Calculations on beta-quartz silica (-0.5% isotropic strain within the (0001) plane) with PET-OMat-S (machine-learned potential) yield a volume of 14 Å3/atom. When unstrained SiO2 (P6222) is measured, the volume is 13.23 Å³/atom (diffraction).